Within PET-OMat-S (machine-learned potential), rhombohedral ferrous chloride (FeCl2) (R-3m, rhombohedral) (remark: doubtful: it includes the strain energy of another functional's geometry) is found to have an energy of formation of -0.88 eV per atom. In the lab, FeCl2 (R-3m) shows a formation enthalpy of -341.79 kJ/mol (298.15 K).

orthorhombic V2PBr (Amm2, orthorhombic) was studied in DFT (LDA), where its net moment equals 0.00 μB per atom.

Within PET-MAD-S 1.6 (machine-learned potential), In6SbAs2P3 (P31m) (+2% biaxial strain in the (0001) plane, other dimensions held) is found to have an energy relative to the unstrained cell of 9.055 meV/atom and a mean in-plane stress, positive in tension of 2.496 GPa.

Within MACE-MPA-0 (machine-learned potential), orthorhombic RuGa2 (Fddd, orthorhombic) is found to have a volume of 14.4 Å³ per atom.

Within DFT-PBEsol, cubic germanium nitride (Ge3N4) (I-43d, cubic) is found to have a lowest optical phonon at the zone centre (negative if imaginary) of 143.8 cm⁻¹, a mean electronic relative permittivity of 5.768, a long-wavelength refractive index (mean over directions) of 2.402 and a birefringence (extraordinary less ordinary index) of 0.000. In experiments on Ge3N4 (Fd-3m), the refractive index is 2.4 (Brillouin scattering combined with laser ultrasonics).

Within DFT-HSE06, CsPbBr2Cl (P4/mmm) (+2% biaxial strain in the (110) plane) is found to have a calculated smallest direct gap of 1.972 eV. In experiments on unstrained CsPbBr2Cl (alloy, Pnma), the band gap is 2.59 eV.

Within PET-OMAD-S+D3(BJ) (machine-learned potential), trigonal SrGeMoO6 (P312, trigonal) (-2.25% equibiaxial strain in (11-20)) is found to have an energy relative to the unstrained cell of 5.942 meV/atom and a mean in-plane stress, positive in tension of -3.230 GPa.

TiIrO3 (R3c) was studied in DFT-PBEsol, where its net moment equals 0.19 μB per atom.

trigonal Cu2Al3 (P-3m1, trigonal) was studied in DFT-PBE (remark: without LO-TO splitting), where its top optical phonon equals 340 cm⁻¹.

orthorhombic NbV2In (Ama2, orthorhombic) (+1.5% equibiaxial strain in (001)) was studied in DFT-PBE, where its volume equals 16.9 Å³ per atom.

Ruddlesden–Popper Ba3Sn2O7 was studied in DFT-PBEsol, where its mean electron mass equals 0.36 electron masses.

Within HSEsol, trigonal VSn2S4Se2 (P3m1, trigonal) is found to have a largest spin moment on one atom of 1.235 μB.

Within DFT (LDA), C54 TiSi2 (Fddd) (-3% uniaxial strain along [001]) is found to have a density of states within about 0.2 eV of the Fermi level of 0.325 states/eV per atom, an energy relative to the unstrained cell of 16.99 meV/atom and a uniaxial stress, positive in tension of -13.86 GPa.

Within r2SCANh, trigonal Hg2STe (P3m1, trigonal) (+1% equibiaxial strain in (0001)) (remark: doubtful: the k-mesh, or the interpolation on it, may be too coarse) is found to have a calculated band gap of 0.25 eV.

rhombohedral BiSbTe3 (R3m, rhombohedral) was studied in PBE+D3(BJ), where its volume equals 32.5 Å³ per atom.

Within DFT-PBE, cubic potassium tantalate (+2.4% equibiaxial strain in (111)) is found to have a volume of 13.4 Å³ per atom. In the lab, unstrained KTaO3 (Pm-3m) shows a volume of 12.69 Å³/atom (298 K, diffraction).

orthorhombic NaLiMg2F6 (Amm2, orthorhombic) (-1% equibiaxial strain in (100)) was studied in PBEsol+D3, where its volume equals 10.2 Å³ per atom.

cubic Fe3AlC (Pm-3m, cubic) (in the Ti3AlC lattice) was studied in DFT-PBEsol (remark: without LO-TO splitting), where its top optical phonon equals 398 cm⁻¹.

Within DFT-PBE, orthorhombic W3Ni2Al4 (C222, orthorhombic) (at 7.5 GPa) is found to have a density of states within about 0.2 eV of the Fermi level of 0.710 states/eV per atom.

α-cristobalite germanium dioxide was studied in DFT-PBEsol, where its volume equals 14.0 Å³ per atom. Experimentally, GeO2 (P42/mnm) has a volume of 9.26 Å³/atom (diffraction).

MnP-type palladium monogermanide (Pnma, orthorhombic) (-1% strain applied along the [100] axis) was studied in SevenNet-0 (machine-learned potential), where its volume equals 16.6 Å³ per atom. When unstrained PdGe (Pnma) is measured, the volume is 15.75 Å³/atom (diffraction).

Within GLLB-SC, hexagonal WMoTe4 (P-6m2, hexagonal) (+4.5% equibiaxial strain in (0001)) is found to have a mean electron mass of 0.65 electron masses.

NaTlZn2F6 (Pmm2) (at 5 GPa) was studied in DFT-PBE (remark: doubtful), where its hole mass (harmonic mean over directions) equals 1.512 m_e.

Within DFT-PBE, PNbS4 (I-4) (-2% biaxial strain in the (001) plane) is found to have a lowest optical phonon at the zone centre (negative if imaginary) of 97.45 cm⁻¹.

rhombohedral Pb3ZnS4 (R-3m, rhombohedral) (at 1 GPa) was studied in DFT-PBEsol, where its change in volume equals -1.487 %.

Within DFT (LDA), open-framework silicon (Si24) (at 2 GPa) is found to have a calculated smallest direct gap of 0.480 eV. When Si (Cmcm) at ambient pressure is measured, the smallest direct gap is 1.39 eV (powder, optical absorption edge).

tetragonal HfNbTi2O8 (P422, tetragonal) was studied in DFT-PBE, where its net moment equals 0.08 μB per atom.

rock-salt titanium carbide was studied in SevenNet-0 (machine-learned potential), where its volume equals 10.2 Å³ per atom. In experiments on it, the volume is 10.13 Å³/atom (diffraction).

orthorhombic Ag5PS4Cl2 (Amm2, orthorhombic) (-0.8% equibiaxial strain in (010)) was studied in DFT-PBE, where its lowest optical phonon at the zone centre (negative if imaginary) equals 20.43 cm⁻¹, its mean electronic relative permittivity equals 6.338 and its long-wavelength refractive index (mean over directions) equals 2.518.

ZrV2SSe5 (P3m1) was studied in DFT (LDA), where its net moment equals 0.15 μB per atom.

Within GW (G₀W₀@PBEsol), trigonal InGa3Se2S2 (P3m1, trigonal) is found to have a calculated smallest direct gap of 1.784 eV.

Within DFT-r2SCAN, hexagonal TaZrSe2 (P-6m2, hexagonal) is found to have a calculated band gap of 0.00 eV.